DFT results

Task: estimate the r2SCAN+rVV10 result for BiInSe2 [P63/mmc, hexagonal].
Answer: formation energy -0.42 eV/atom

In experiments on TaC (Fm-3m), the formation enthalpy is -35 kcal/mol (298 K).
Task: estimate the DFT-r2SCAN result for tantalum carbide [P63/mmc, hexagonal].
Answer: formation energy -0.68 eV/atom

Task: estimate the HSEsol result for Ag3Sn3Ge2Sb6 [I-43m, cubic].
Answer: formation energy 0.08 eV/atom

Task: estimate the r2SCAN+rVV10 result for MgZnTe2 [P3m1].
Answer: formation energy -0.75 eV/atom

Task: estimate the DFT-r2SCAN result for beta-CdP2 [P43212].
Answer: formation energy -0.20 eV/atom

Q: What does DFT-r2SCAN give for Ru3OsGa4Al4 [C2, monoclinic]?
A: The formation energy is -0.58 eV/atom.

Q: What does r2SCAN+U give for CuVO2 [C2/m, monoclinic]?
A: The formation energy is -1.81 eV/atom.

Q: What does DFT-r2SCAN give for Cd3InSe4 [I-42m, tetragonal]?
A: The formation energy is -0.64 eV/atom.

Task: estimate the r2SCAN+rVV10 result for Rb3As9P2 [Pbcn, orthorhombic].
Answer: formation energy -0.33 eV/atom

In experiments on LiFeO2 (alloy, Fm-3m), the formation enthalpy is -750.7 kJ/mol (solution calorimetry).
Task: estimate the r2SCAN+U result for lithium iron(III) oxide [Pna21, orthorhombic].
Answer: formation energy -1.94 eV/atom

Task: estimate the DFT-HSE06 result for NaMoO2 [P-1].
Answer: formation energy -1.77 eV/atom

Q: What does DFT-r2SCAN give for K3Ca2Mo2O8(AsO4) [C2/c, monoclinic]?
A: The formation energy is -2.42 eV/atom.